DFT results

DFT (PBEsol) predicts that cubic ordered Sn$_{0.375}$Si$_{0.625}$ (P$\bar{4}$3m) (+2.4% uniaxial strain along [111], other dimensions held) has a calculated VBM–CBM gap of 0.3 eV.

r2SCAN meta-GGA predicts that orthorhombic MnFe$_{2}$CoNi$_{8}$ (Pmm2) has a net spin moment of 1.4 μB per atom.

PBE+D3(BJ) predicts that β-GaSe (+1.2% biaxial strain in the (0001) plane) has a direction-averaged hole mass m$_{h}$ (harmonic mean) of 0.171 m_e, an energy relative to the unstrained structure of 2.123 meV/atom and an avg. in-plane stress (+ = tension) of 1.272 GPa. In the lab, unstrained GaSe (hexagonal, P63/mmc) shows a hole mass of 0.2 m_e (along c).

DFT (PBEsol) gives Ni3Al (P63/mmc) a DOS near E$_{F}$ (about ±0.2 eV) of 0.989 states/eV per atom, a DOS spin polarization near E$_{F}$ of -39.78 % and a maximum atom-resolved spin moment of 0.165 μ_B. In the lab, Ni3Al (cubic Cu3Au type (L1_2), Pm-3m) shows an ordered moment of 0.075 μB (for Ni, magnetisation).

DFT (PBEsol) predicts that monoclinic NaHS (P2$_{1}$/m) has a lowest zone-center optical phonon frequency (negative if imaginary) of 75.21 cm^-1.

DFT (PBE) predicts that tetragonal Mn$_{2}$Ag$_{3}$Ni$_{3}$ (P$\bar{4}$m2) (remark: doubtful) has a DOS near E$_{F}$ (about ±0.2 eV) of 0.323 states/eV per atom and a DOS spin polarization near E$_{F}$ of 17.72 %.

SevenNet-l3i5 (machine-learned potential) predicts that monoclinic CdSnAl$_{4}$O$_{8}$ (C2/m) has a heat of formation of -2.1 eV/atom.

r2SCAN+D3(BJ) predicts that rhombohedral Cd$_{6}$SSe$_{5}$ (R3) has a mean atomic volume of 28 A^3/atom.